- Al₂GaSb₃ (space group Imm2): DFT-PBEsol theoretical band gap E_g 0.8 eV
- InGa3N4 (space group Amm2): DFT (r2SCAN) theoretical band gap E_g 1.2 eV; vs observed: In0.25Ga0.75N (alloy, wurtzite, P63mc): band gap = 2.71 eV (film, spectroscopic ellipsometry)
- Ga3PAs2 (space group I-4m2), +1.2% biaxial strain in the (001) plane: TASK theoretical band gap E_g 1.9 eV
- SnSiO4 (space group Pmn21), on the lattice of SnGeO4: hybrid DFT (HSE06) theoretical band gap E_g 3.0 eV
- La₂GeMoO₈ (space group I4̄): vdW-DF-cx theoretical band gap E_g 2.4 eV
- ZrLiKF₆ (space group P312): DFT-PBEsol theoretical band gap E_g 7.2 eV
- SnRh₇ (space group Fm3̄m): r2SCAN-L theoretical band gap E_g 0.0 eV
- strontium dioxide (space group Cmcm): DFT-PBEsol theoretical band gap E_g 2.6 eV
- Sn₂BaS₃ (space group I4/mmm): hybrid DFT (HSE06) theoretical band gap E_g 0.8 eV
- InLu₂ (space group P6₃/mmc): PBEsol+SOC theoretical band gap E_g 0.0 eV
- F (space group R-3m), at 2 GPa: rVV10 (remark: doubtful: two programs disagree under rVV10) theoretical band gap E_g 1.5 eV
- GaYSe₂ (space group Pm), same cell size and shape as LaGaSe₂: hybrid DFT (HSE06) theoretical band gap E_g 1.0 eV
- Rb₂PoCl₆ (space group Fm3̄m): DFT-PBEsol theoretical band gap E_g 3.1 eV
- SnPbSi2O8 (space group C2/m), on the lattice of SnGeSi2O8: hybrid DFT (HSE06) theoretical band gap E_g 4.4 eV
- Cd2Ag3 (space group Immm), -3% uniaxial strain along [001]: DFT-PBEsol theoretical band gap E_g 0.0 eV
- GaIn₃P₃As (space group Amm2), +3% biaxial strain parallel to (001): DFT-PBEsol theoretical band gap E_g 0.2 eV
- Sn₂Pb₃MgTe₆ (space group C2/m): PBEsol0+SOC theoretical band gap E_g 0.9 eV
- α-iron disilicide, uniaxially strained by -1% along [001]: DFT (r2SCAN) theoretical band gap E_g 0.0 eV; vs observed: unstrained FeSi2 (β, orthorhombic, Cmce): band gap = 0.87 eV (298 K, direct)
- SnCdNa₂S₄ (space group I4̄): hybrid DFT (HSE06) theoretical band gap E_g 3.0 eV
- Si (space group Ia-3), -1% biaxial strain in the (111) plane: LAK theoretical band gap E_g 0.0 eV; vs observed: unstrained Si (BC8, Ia-3): band gap = 0.03 eV (direct)
- ZnNiLa₂ (space group Amm2): r2SCAN+rVV10 theoretical band gap E_g 0.0 eV
- ZnCu₂SiSe₂Te₂ (space group Fmm2), uniaxially strained by -2% along [001]: HISS theoretical band gap E_g 1.3 eV
- GaZn₂NaO₄ (space group I4̄2m), +2% biaxial strain parallel to (110): DFT (LDA) theoretical band gap E_g 1.7 eV
- Zn₃MgTe₄ (space group P4̄3m), +3% (110) biaxial strain, out-of-plane dimension fixed: hybrid DFT (HSE06) theoretical band gap E_g 1.9 eV; vs observed: unstrained Zn3MgTe4 (alloy, F-43m): band gap = 2.4 eV (UV-vis-NIR transmittance)
- Ca2LaNbO6 (space group R3), +2% biaxial strain in the (0001) plane, other dimensions held: DFT (LDA) theoretical band gap E_g 3.8 eV
- TaLaSr₂Se₆ (space group R3̄), same cell size and shape as Ba₂LaTaSe₆: optB86b-vdW theoretical band gap E_g 0.8 eV
- Zr₄TiS₃Se₇ (space group P3m1): DFT (LDA) theoretical band gap E_g 0.0 eV
- AuBiOSe (space group Cmme), same cell size and shape as YAuOSe: hybrid DFT (HSE06) theoretical band gap E_g 0.3 eV
- Ti₂Se (space group P6₃/mmc), same cell size and shape as Zr₂Se: DFT-PBEsol theoretical band gap E_g 0.0 eV
- Zn2SnSe3S (space group Cm): M06-SX theoretical band gap E_g 2.5 eV
- MgSbSe₂Br (space group C2/m): hybrid DFT (HSE06) theoretical band gap E_g 2.2 eV
- CdSbP (space group P1): DFT (r2SCAN) theoretical band gap E_g 0.5 eV